Calculations on Sn₃ZnO₄ (P4mm) with rev-vdW-DF2 yield a volume per atom of 18 Å^3/atom.
With r²SCAN, we obtain for Zr₂Ba₂S₅ (P4/mmm) a volume per atom of 26 Å^3/atom.
With PBE+U, we obtain for Ga₄Ni₃O₆F₆ (I4̄3m) a volume per atom of 14 Å^3/atom.
With rigid-ion Morse (force field), we obtain for MgZnO2 (Cm) (-1.6% biaxial strain in the (001) plane) a volume per atom of 12 Å^3/atom.
With HSE06, we obtain for InNbO4 (P2/c) a volume per atom of 12 Å^3/atom. Experimentally, it has a volume of 11.96 Å³/atom (diffraction).
Calculations on Y₂CaO₄ (Fd3̄m) with PBEsol yield a volume per atom of 16 Å^3/atom.
With MACE-MPA-0 (machine-learned potential), we obtain for Ag₂W₂NbTa₃ (Pmm2) (at 12 gigapascals) a volume per atom of 17 Å^3/atom.
With PBEsol, we obtain for D019 Ir₃W (under biaxial strain of +0.8% in the (112̄0) plane) a volume per atom of 14 Å^3/atom. In the lab, unstrained Ir3W (P63/mmc) shows a volume of 14.35 Å³/atom (diffraction).